Calculations on HfNb$_{2}$Mo (Immm, No. 71) (constrained to the TiNb$_{2}$Mo lattice) with DFT-PBEsol yield a calculated VBM–CBM gap of 0.00 eV.
Calculations on Ge$_{2}$SnS$_{2}$Te (I4/mmm, No. 139) with DFT (LDA) yield a calculated VBM–CBM gap of 0.00 eV.
With hybrid DFT (HSE06), we obtain for LaFe2Ge (P63/mmc) (remark: doubtful: the cell isn't fully relaxed) a calculated VBM–CBM gap of 0.00 eV.
Calculations on C2H6Hg (P21/c) with mBJ yield a calculated VBM–CBM gap of 5.60 eV.
Calculations on 15R-silicon carbide (uniaxial [1$\bar{1}$00] strain of +1.6%) with hybrid DFT (HSE06) yield a calculated VBM–CBM gap of 2.76 eV. In the lab, unstrained SiC (15R, R3m) shows a band gap of 2.99 eV (indirect).
With DFT-PBEsol, we obtain for CsZrI$_{3}$ (P6$_{3}$/mmc, No. 194) (constrained to the CsTiI$_{3}$ lattice) a calculated VBM–CBM gap of 0.00 eV.
With DFT (LDA), we obtain for MnCr$_{2}$SiSe$_{6}$ (R3, No. 146) (+1% biaxial strain parallel to (0001)) a calculated VBM–CBM gap of 0.00 eV.
Calculations on Cu$_{2}$TiSeTe$_{2}$ (Cmc2$_{1}$, No. 36) with hybrid DFT (HSE06) yield a calculated VBM–CBM gap of 0.00 eV.
Calculations on Mg$_{2}$Co$_{2}$Si (P4/mbm, No. 127) (constrained to the Mg$_{2}$Co$_{2}$Ge lattice) with TASK yield a calculated VBM–CBM gap of 0.00 eV.
Calculations on NbAu$_{3}$ (Pmmn, No. 59) with hybrid DFT (HSE06) yield a calculated VBM–CBM gap of 0.00 eV.
Calculations on La$_{6}$Co$_{2}$Pd (P$\bar{3}$1c, No. 163) with DFT-PBEsol yield a calculated VBM–CBM gap of 0.00 eV.
With DFT (r2SCAN), we obtain for ScAlN$_{2}$ (C2/m, No. 12) (constrained to the GaAlN$_{2}$ lattice) a calculated VBM–CBM gap of 0.92 eV.
Calculations on CsAgCdTe2 (I-4m2) with hybrid DFT (HSE06) yield a calculated VBM–CBM gap of 1.79 eV.
Calculations on vacancy-ordered double perovskite Rb2SeBr6 (Fm-3m) (at 8 GPa) with hybrid DFT (HSE06) yield a calculated VBM–CBM gap of 1.88 eV.
Calculations on K$_{4}$AuH$_{3}$ (Fmmm, No. 69) with hybrid DFT (HSE06) yield a calculated VBM–CBM gap of 2.79 eV.
Calculations on cubic strontium stannate (Pm$\bar{3}$m, No. 221) with SG4 yield a calculated VBM–CBM gap of 1.32 eV. Experiment gives SrSnO3 (orthorhombic perovskite, Pnma) a band gap of 4.27 eV (indirect).
With hybrid DFT (HSE06), we obtain for PdAgCuSe$_{4}$ (Imma, No. 74) a calculated VBM–CBM gap of 0.00 eV.
Calculations on Y$_{2}$Pd$_{2}$O$_{5}$ (P4$_{2}$/m, No. 84) with hybrid DFT (HSE06) yield a calculated VBM–CBM gap of 3.06 eV.
With sX-LDA, we obtain for Ba2Sr2Se3Te (Pmmm) (-1% biaxial strain in the (001) plane) a calculated VBM–CBM gap of 2.14 eV.
With DFT (LDA), we obtain for Co$_{2}$AsO$_{6}$ (P$\bar{3}$1m, No. 162) a calculated VBM–CBM gap of 0.00 eV.
With PBEsol+SOC, we obtain for Y$_{2}$SeH$_{4}$ (R$\bar{3}$m, No. 166) a calculated VBM–CBM gap of 0.87 eV.
With HSE06+D3, we obtain for β-indium monoselenide (+2% axial strain along [0001] at fixed cross-section) a calculated VBM–CBM gap of 1.39 eV. Experimentally, unstrained InSe (P63/mmc) has a band gap of 1.34 eV (single crystal, 17 K, optical absorption edge).
Calculations on Y2Co6Al3B (P-6m2) (on the lattice of Y2Ir6Al3B) with DFT (LDA) yield a calculated VBM–CBM gap of 0.00 eV.
With hybrid DFT (HSE06), we obtain for MnPtSe$_{3}$S (Pm, No. 6) (uud spin arrangement) a calculated VBM–CBM gap of 0.00 eV.
Calculations on In$_{3}$GaTe$_{2}$Se$_{2}$ (R3m, No. 160) (biaxially strained by +2.4% in the (0001) plane, cell otherwise fixed) with HLE17 yield a calculated VBM–CBM gap of 0.23 eV.
Calculations on Ni$_{5}$Ag$_{4}$ (I4/m, No. 87) with DFT-PBEsol yield a calculated VBM–CBM gap of 0.00 eV.
With rVV10, we obtain for thiourea (CH$_{4}$N$_{2}$S) (Pnma, No. 62) (under an applied pressure of 2 GPa) a calculated VBM–CBM gap of 2.98 eV.
Calculations on lithium barium orthosilicate (I$\bar{4}$2m, No. 121) (constrained to the Li$_{2}$BaGeO$_{4}$ lattice) with DD-r²SCANH yield a calculated VBM–CBM gap of 7.87 eV.
Calculations on Mo$_{3}$NP (Cmcm, No. 63) with hybrid DFT (HSE06) yield a calculated VBM–CBM gap of 0.00 eV.
Calculations on PbSn$_{4}$Se$_{5}$ (C2/m, No. 12) (-1.2% biaxial strain parallel to (001)) with DFT (r2SCAN) yield a calculated VBM–CBM gap of 0.00 eV.
With GW (G0W0@HSE06), we obtain for MnGe$_{2}$O$_{5}$ (P$\bar{1}$, No. 2) (constrained to the HgGe$_{2}$O$_{5}$ lattice) a calculated VBM–CBM gap of 4.04 eV.
With v2-sregTM, we obtain for Cd$_{2}$HgSe$_{3}$ (I4/mmm, No. 139) a calculated VBM–CBM gap of 0.00 eV.